Computed values

CaIn2O6Ti (R3), 9 GPa; r2SCAN+D3(BJ); relative permittivity εr (electronic contribution, averaged over directions) 4.498; n∞ (orientational average) 2.121; Δn (ne − no) -0.087
BaPdTe (F-43m); MS1; hole effective mass (harmonic mean over directions) 0.210 m_0
AuCMn2 (C2/m); r2SCAN+rVV10; DOS within ~0.4 eV of EF 0.381 states/eV per atom; spin polarisation in the vicinity of the Fermi level -45.73 %; largest local spin magnetic moment μ_spin 2.832 Bohr magnetons
N2TiY (R-3m); DFT-PBEsol; elastic stiffness coefficient c13 133.5 GPa; elastic stiffness coefficient c33 455.2 GPa; elastic stiffness coefficient c44 177.4 GPa; Voigt-Reuss-Hill Poisson ratio ν_VRH 0.214; aggregate compressional wave velocity VP 8.554 km s⁻¹; vt (polycrystal) 5.158 km s⁻¹
antiperovskite Ca3OSn (Pm-3m), +0.75% isotropic strain within the (110) plane; DFT-r2SCAN; strain energy 1.143 meV/atom; ⟨σ∥⟩ (tension positive) 1.075 GPa
AgF4Mg (I4/mcm); optB88-vdW; DOS within ~0.4 eV of EF 0.409 states/eV per atom
PdRuTi4 (P4/mmm); PET-MAD-S 1.6 (machine-learned potential); enthalpy of formation -0.53 eV/atom
Mo2Rh3Ni (P-6m2); DFT-PBEsol; vt (polycrystal) 3.151 km s⁻¹; elastic-constant Debye temperature TD 439.2 K
F2HfTe (R3m); TPSS; enthalpy of formation -2.41 eV/atom
rhombohedral dibismuth tritelluride, uniaxially strained by -2.4% along [1-100]; GFN1-xTB (tight binding) (remark: without LO-TO splitting); highest optical phonon frequency at Γ 178 cm-1; vs measured: unstrained Bi2Te3 (rhombohedral tetradymite-type, R-3m): highest zone-centre phonon = 138.7 cm⁻¹ (single crystal, 15 K, polarized Raman)
PtSrZn2 (R-3m); HISS; theoretical VBM–CBM gap 0.00 eV
Sr3AsIBr2 (P4/mmm); LAK; enthalpy of formation -2.05 eV/atom